Computed values

W3Mn in R-3m, No. 166; PET-OMat-S (machine-learned potential); volume per atom 15.2 Å³/atom
GaAl2P3 in Imm2, No. 44; PBE; volume per atom 20.9 Å³/atom
Ti3B2Si in P63/mmc; PBE; volume per atom 13.2 Å³/atom
ScInGa2Al2N6 in Cm, No. 8, +0.5% biaxial strain in the (100) plane; r²SCAN; volume per atom 12.3 Å³/atom
ZnHgSSe in R3m, No. 160; PBEsol; volume per atom 23.9 Å³/atom
Ni6PSn2 in P-62m; LDA; volume per atom 12.6 Å³/atom
CdCuAl2 in P-3m1, No. 164; PBE; volume per atom 19.0 Å³/atom
NbMo3S7Se in P3m1, No. 156; GFN1-xTB (tight binding) (remark: doubtful: it relaxed to a cell whose proportions differ from the given one's by over 8%); volume per atom 17.6 Å³/atom
Mg2AsI in R3m, No. 160; PBEsol+D3; volume per atom 30.0 Å³/atom
MnZnZrO4 in P4_322, No. 95; PBE+U; volume per atom 12.7 Å³/atom
In2GaSb3 in Imm2; PET-OMAD-S (machine-learned potential); volume per atom 32.5 Å³/atom
Cd3SeTe2 in I-4m2, No. 119, +1.6% biaxial strain in the (001) plane; PBEsol; volume per atom 32.4 Å³/atom
PdRu3Ge2Si2 in Pm; SevenNet-l3i5 (machine-learned potential); volume per atom 14.8 Å³/atom
Na2PtO2 in Immm, No. 71, -2.4% biaxial strain in the (001) plane; PBE; volume per atom 13.7 Å³/atom; vs experimental value: unstrained Na2PtO2 (Immm): volume = 13.71 Å³/atom (diffraction)
HfNiGeSi in Pm, No. 6, -1.2% biaxial strain in the (001) plane; PBEsol; volume per atom 15.1 Å³/atom
In2Ga2Se3Te in P3m1, No. 156; PET-OMAD-S+D3(BJ) (machine-learned potential); volume per atom 26.4 Å³/atom
LiCuB2Si2 in P-3m1, No. 164; PBE; volume per atom 12.6 Å³/atom
LiPt6Pd in P4/mmm, No. 123; PBEsol; volume per atom 14.4 Å³/atom
Ca3BiVO7 in I4mm, No. 107; PET-OMat-S (machine-learned potential); volume per atom 14.5 Å³/atom
Co3Cu in I4/mmm, No. 139, -0.8% biaxial strain in the (110) plane; PBEsol; volume per atom 10.6 Å³/atom
W6ZnSiSe6 in P-6, No. 174; PBE; volume per atom 19.6 Å³/atom
Cu2As in P4/nmm, No. 129; PET-OMat-S (machine-learned potential); volume per atom 14.3 Å³/atom; vs experimental value: volume = 14.21 Å³/atom (diffraction)
thiospinel ZnCo2S4, +2.4% biaxial strain in the (110) plane; PET-OMAD-S (machine-learned potential); volume per atom 15.6 Å³/atom
Ga4AsSb3 in Amm2, No. 38, +1% uniaxial strain along [010]; SevenNet-0+D3(BJ) (machine-learned potential); volume per atom 27.3 Å³/atom